First-principles data

cubic NbWCo4 intermetallic in F-43m, no. 216
functional: AM05
DOS within ~0.2 eV of E_F: 1.703 states/eV per atom
spin polarization near the Fermi level: -4.59 %
largest on-site spin moment: 0.114 μ_B

3R-molybdenum(IV) telluride in R3m, no. 160
functional: optB88-vdW
atomic volume: 27.5 Å³ per atom
measured: MoTe2 (P63/mmc): volume = 24.96 Å³/atom (diffraction)

tetragonal lithium cobalt selenide Li2CoSe2 in P-4m2, no. 115
functional: MACE-MPA-0 (machine-learned potential)
remark: not the ground state; without LO-TO splitting
maximum zone-center phonon frequency (no LO-TO splitting): 382 cm-1

orthorhombic indium aluminum nitride In2AlN3 in Cmc21, no. 36
functional: PET-OMat-S (machine-learned potential)
atomic volume: 14.0 Å³ per atom

trigonal W2S3Se in P3m1, no. 156, (0001)-plane biaxial strain: -1.2%
functional: PBE+D3(BJ)
lattice strain Δd/d_0 of the (0001) planes: 0.404 %

orthorhombic indium gallium sulfide InGaS2 in I222, no. 23
functional: GGA-PBE
ΔE_f: -0.57 eV atom⁻¹

rhombohedral cadmium lead telluride CdPbTe2 in R3m, no. 160
functional: PW91
ΔE_f: -0.29 eV atom⁻¹

MoFeGa in I4mm, +2.4% uniaxial strain along [001]
functional: GGA-PBEsol
remark: doubtful
mean transverse strain ε_trans: -0.972 %

orthorhombic indium gallium phosphide InGa2P3 in Cmc21, no. 36
functional: SevenNet-l3i5 (machine-learned potential)
ΔE_f: -0.35 eV atom⁻¹

hexagonal tantalum germanide TaGe in P63/mmc, no. 194
functional: GGA-PBEsol
DOS within ~0.2 eV of E_F: 0.803 states/eV per atom
average band velocity magnitude at E_F: 4.076 10⁵ m/s

monoclinic silver manganese vanadium oxide Ag4MnVO6 in C2/c, no. 15
functional: PBE+U
ΔE_f: -1.22 eV atom⁻¹

rhombohedral Si3GeO8 in R-3, no. 148, (0001)-plane biaxial strain: -1.5%
functional: GGA-PBEsol
energy relative to the unstrained structure: 6.673 meV atom⁻¹
mean biaxial stress (tension positive): -9.102 GPa